First-principles data

[SevenNet-0 (machine-learned potential)] hcp palladium (space group #194): volume = 15.5 Å3/atom [observed: Pd (Fm-3m): volume 14.75 Å³/atom (diffraction)]
[PET-OMat-S (machine-learned potential)] In (indium) (space group #141): volume = 28.6 Å3/atom [observed: In (I4/mmm): volume 26.14 Å³/atom (diffraction)]
[DFT-PBEsol] ferroelectric cesium dihydrogen phosphate, -0.8% equibiaxial strain in (001): volume = 14.3 Å3/atom [observed: unstrained CsH2PO4 (P21): volume 14.64 Å³/atom (diffraction)]
[DFT (LDA)] PbZrO₃ (lead zirconate) (space group #38), +1% equibiaxial strain in (001): volume = 14.2 Å3/atom [observed: unstrained PbZrO3 (Amm2): volume 14.36 Å³/atom (diffraction)]
[PET-MAD-S 1.6 (machine-learned potential)] Au6 Cs4 S5 (space group #157), at 2 GPa: volume = 29.8 Å3/atom [observed: Au6 Cs4 S5 (P31m) at ambient pressure: volume 32.04 Å³/atom (diffraction)]
[DFT (LDA)] cubic zinc telluride: volume = 26.9 Å3/atom [observed: volume 28.22 Å³/atom (diffraction)]
[DFT (r2SCAN)] Cd1 Te2 Zn1 (space group #115): volume = 31.8 Å3/atom
[DFT-PBE] L12 Ni₃Ge: volume = 11.4 Å3/atom